First-principles data

With vdW-DF2, we obtain for hexagonal LaBr3 (-2.4% biaxial strain in the (0001) plane) a volume of 33.3 Å³ per atom. Experimentally, unstrained LaBr3 (P63/m) has a volume of 30.98 Å³/atom (diffraction).